DFT results

formula & space group & method & remark & volume [Å³ per atom] & experiment \\
\hline
rhombohedral MnPSe3 & R-3, No. 148 & GGA-PBE & - & 27.1 & - \\
parawollastonite-type CdSiO3 & - & r2SCANh & - & 12.6 & volume 12.62 Å³/atom (293 K, diffraction) \\
orthorhombic AlLa & Cmcm, No. 63 & HSE06 hybrid DFT & - & 26.6 & - \\
C15 ZrMo2 & Fd-3m & rVV10 & - & 18.8 & volume 18.20 Å³/atom (diffraction) \\
alpha-WSi2 & - & RPBE & - & 13.8 & volume 13.48 Å³/atom (diffraction) \\
orthorhombic CoB & Pnma, No. 62 & RPBE & - & 7.9 & volume 7.86 Å³/atom (diffraction) \\
monoclinic CdBiO2Cl & P21/m, No. 11 & optB86b-vdW & - & 19.0 & volume 18.65 Å³/atom (293 K, diffraction) \\
CsCl-type CuSc & - & rev-vdW-DF2 & - & 16.9 & volume 17.26 Å³/atom (diffraction) \\
monoclinic KClO3 & - & DFT-LDA & - & 15.4 & volume 17.05 Å³/atom (diffraction) \\
β-FeB & - & r2SCANh & - & 8.4 & volume 8.23 Å³/atom (300 K, diffraction) \\
chalcopyrite CuGaS2 & I-42d & GGA-PBEsol & - & 18.3 & volume 18.75 Å³/atom (diffraction) \\
Mg2Cu & Fddd & BLYP & - & 18.7 & volume 18.22 Å³/atom (diffraction) \\
orthorhombic TiOCl & Pmmn, No. 59 & vdW-DF3-opt2 & - & 16.0 & volume 17.14 Å³/atom (diffraction) \\
orthorhombic Bi2Sr2O5 & Pnma, No. 62 & LAK & - & 19.6 & - \\
half-Heusler BiPtLu & F-43m, No. 216 & optB88-vdW & - & 24.7 & - \\
orthorhombic GeS2 & Fdd2 & r2SCAN-L & - & 26.5 & volume 24.82 Å³/atom (diffraction) \\
orthorhombic Ni3B2O6 & Pnnm, No. 58 & DFT-LDA & - & 8.5 & volume 9.07 Å³/atom (diffraction) \\
SrO2 & I4/mmm & r2SCAN meta-GGA & - & 13.9 & volume 13.76 Å³/atom (diffraction) \\
α-VAg3O4 & - & r2SCANh & - & 14.6 & volume 14.58 Å³/atom (100 K, diffraction) \\
antifluorite Rb2O & Fm-3m & HSE06+D3 & - & 24.0 & volume 25.52 Å³/atom (diffraction) \\
cubic Pd3Gd & Pm-3m, No. 221 & vdW-DF3-opt2 & - & 17.3 & volume 16.98 Å³/atom (diffraction) \\
orthorhombic CaGeO3 perovskite & - & r2SCAN+rVV10 & - & 10.3 & volume 10.32 Å³/atom (diffraction) \\
jalpaite (CuAg3S2) & - & r2SCAN meta-GGA & - & 18.4 & volume 18.41 Å³/atom (diffraction) \\
B1 TaC & - & AM05 & - & 10.9 & volume 11.04 Å³/atom (diffraction) \\
polydymite (Ni3S4) & - & BLYP & - & 16.1 & volume 16.05 Å³/atom (diffraction) \\
tetragonal AgZr2 & I4/mmm, No. 139 & GGA-PBEsol & - & 20.6 & volume 21.08 Å³/atom (diffraction) \\
layered Cs3Sb2I9 & - & GGA-PBE & - & 49.4 & volume 46.04 Å³/atom (diffraction) \\
orthorhombic HgCl2 & Pnma, No. 62 & HSE06 hybrid DFT & it relaxed far from the starting structure & 32.5 & volume 27.37 Å³/atom (diffraction) \\
fluorite-type In2Au & - & MS2 & - & 23.3 & volume 22.91 Å³/atom (diffraction) \\
Ca4LaO(BO3)3 & Cm & rVV10 & - & 13.1 & volume 13.01 Å³/atom (diffraction) \\
CsCl-type AgLa & - & GGA-PBEsol & - & 26.4 & volume 26.58 Å³/atom (diffraction) \\
alpha-BeCl2 & - & revTPSS & it relaxed far from the starting structure & 35.2 & volume 22.58 Å³/atom (diffraction) \\